tetragonal strontium ruthenium phosphide SrRu<sub>2</sub>P<sub>2</sub> (I4/mmm, tetragonal), Pd<sub>Ru</sub> center, on 1 of 10 sublattice sites
functional: DFT-r2SCAN
density of states within about 0.4 eV of the Fermi level: 0.312 states/eV per atom

orthorhombic indium gallium aluminum antimonide In<sub>3</sub>Ga<sub>2</sub>AlSb<sub>6</sub> (Pmm2, orthorhombic), S<sub>Sb</sub> center (site 5 of 6), on 1 of 12 sublattice sites
functional: r²SCAN+SOC
calculated gap between filled and empty levels: 0.000 eV

monoclinic neptunium silicide NpSi<sub>2</sub> (C2/c, monoclinic), neutral Si<sub>i</sub> center, 24-site supercell, μ_Si at the Si-rich limit
functional: DFT-PBEsol
formation energy: 2.38 eV

SrLaCuS3 (Cmcm)
functional: GW (G0W0@r²SCAN)
calculated band gap: 2.19 eV
experiment: SrLaCuS3 (alloy, Pnma): band gap 1.86 eV (diffuse reflectance)

orthorhombic ordered Mg<sub>0.5</sub>Cd<sub>0.5</sub>Se (Pmc2<sub>1</sub>, orthorhombic), Zn<sub>Cd</sub> center, on 1 of 8 sublattice sites
functional: DFT-r2SCAN
substitution energy: -0.07 eV

orthorhombic niobium nickel germanide NbNiGe (Pnma, orthorhombic), (100)-oriented surface, thickness t = 6.2 Å
functional: optB86b-vdW
density of states within about 0.2 eV of the Fermi level: 1.171 states/eV per atom

cubic Ca-Y-Au compound Ca<sub>3</sub>YAu<sub>4</sub> (Im-3m, cubic), neutral V<sub>Ca</sub> center, 32-atom cell, μ<sub>i</sub> = μ<sub>i</sub>(pure element)
functional: DFT-HSE06
remark: doubtful: it includes the strain energy of another functional's geometry
formation energy: 2.08 eV

PuSb (Fm-3m), (001) surface, 12.3 Å film
functional: DFT-r2SCAN
work function: 4.10 eV